DFT results

We ran the learned potential PET-MAD, at its own relaxed structure and not DFT's on TlAg2Ba2 in Immm, orthorhombic and found that its MLIP-relaxed volume is 31.81 A^3/atom, its E_f (MLIP energies, MLIP-relaxed geometries) is -0.364 eV/atom and its MLIP energy above competing phases (MLIP-relaxed structures) is 39 meV atom⁻¹.

We ran the learned potential PET-MAD, at its own relaxed structure and not DFT's on perovskite-type InSc3B and found that its MLIP-relaxed volume is 20.57 A^3/atom, its E_f (MLIP energies, MLIP-relaxed geometries) is -0.508 eV/atom and its MLIP energy above competing phases (MLIP-relaxed structures) is 57 meV atom⁻¹. In experiments on it, the volume is 18.96 Å³/atom (diffraction).

When TaMgN2 in R-3m, rhombohedral is calculated with the learned potential PET-MAD, at its own relaxed structure and not DFT's, the MLIP-relaxed volume is 10.44 A^3/atom, the E_f (MLIP energies, MLIP-relaxed geometries) is -1.283 eV/atom and the MLIP energy above competing phases (MLIP-relaxed structures) is 88 meV atom⁻¹.

When Li3F2 in P-3m1, trigonal is calculated with the learned potential PET-MAD, at its own relaxed structure and not DFT's, the MLIP-relaxed volume is 10.35 A^3/atom, the E_f (MLIP energies, MLIP-relaxed geometries) is -2.509 eV/atom and the MLIP energy above competing phases (MLIP-relaxed structures) is 36 meV atom⁻¹.

When BaIrSb in P213 is calculated with the learned potential PET-MAD, at its own relaxed structure and not DFT's, the MLIP-relaxed volume is 29.64 A^3/atom, the E_f (MLIP energies, MLIP-relaxed geometries) is -0.761 eV/atom and the MLIP energy above competing phases (MLIP-relaxed structures) is 88 meV atom⁻¹.

When ThRuC in P42/mmc is calculated with the learned potential PET-MAD, at its own relaxed structure and not DFT's, the MLIP-relaxed volume is 17.58 A^3/atom, the E_f (MLIP energies, MLIP-relaxed geometries) is -0.314 eV/atom and the MLIP energy above competing phases (MLIP-relaxed structures) is 134 meV atom⁻¹.

When Ti6IrP in Pm-3 is calculated with the learned potential PET-MAD, at its own relaxed structure and not DFT's, the MLIP-relaxed volume is 15.26 A^3/atom, the E_f (MLIP energies, MLIP-relaxed geometries) is -0.650 eV/atom and the MLIP energy above competing phases (MLIP-relaxed structures) is 145 meV atom⁻¹.

We ran the learned potential PET-MAD, at its own relaxed structure and not DFT's on KB2C4 in Amm2, orthorhombic and found that its MLIP-relaxed volume is 13.27 A^3/atom, its E_f (MLIP energies, MLIP-relaxed geometries) is -0.066 eV/atom and its MLIP energy above competing phases (MLIP-relaxed structures) is 54 meV atom⁻¹.